crystal	symmetry	method	remark	calculated band gap [eV]	experiment
CaZr(BO3)2	R-3	HSE06	-	6.29	-
trirutile-type LiNbMoO6	-	r2SCANh	-	3.30	-
YTiOsO6	P312	HSE06	-	2.70	-
G-type neodymium disilicate	#14	HSE06	4f levels left out	6.92	-
CaHfO3 (calcium hafnate)	#148	HSE06	-	6.67	-
K4Ag2InAlAs4	#12	r2SCAN+rVV10	-	0.87	-
Zn2SiO4	Pmn21	TASK	-	4.71	Zn2SiO4 (willemite, R-3): band gap 5.4 eV
HfBi6Te2	P-3m1	r2SCAN+rVV10	-	0.00	-
MgTe2 (magnesium ditelluride)	#58	r2SCAN+rVV10	-	0.97	-
K3AgAl4O8	#4	HSE06	-	3.89	-
Mg2SnSiN4	#121	HSE06	-	2.67	-
wurtzite cadmium telluride	#186	HSE06	-	1.55	CdTe (P63mc): band gap 1.47 eV (film, UV-Vis absorption)
WOs2Ir	#63	HSE06	-	0.00	-
W2MoSe4S2	#160	HSE06+D3	-	0.63	-
Ni2ZnIn	Fm-3m	r2SCAN	-	0.00	-
zinc-blende ZnTe	-	HSE06	-	2.32	band gap 2.28 eV (cubic, 300 K, direct)
Ta2SiO6	#136	DD-r2SCANH with spin-orbit coupling	-	1.69	-
Y2PaRu2	#43	r2SCAN	-	0.00	-
chalcopyrite copper aluminum ditelluride	-	an optimally tuned hybrid with spin-orbit coupling	-	2.15	band gap 2.06 eV (chalcopyrite, 300 K)
CuAu-ordered copper gallium diselenide	-	HSE06	-	0.95	CuGaSe2 (chalcopyrite, I-42d): band gap 1.68 eV (300 K)
MgGe2Te2	P-3m1	HSE06	-	0.00	-
Ta2Fe2SnTe	P-4m2	HSE06	-	1.42	-
B3 beryllium telluride	-	HSE06	-	2.67	band gap 2.8 eV
Tl2SnTe5	#140	r2SCAN+rVV10	-	0.00	Tl2SnTe5 (phase not stated): band gap 0.25 eV (Seebeck curve shape)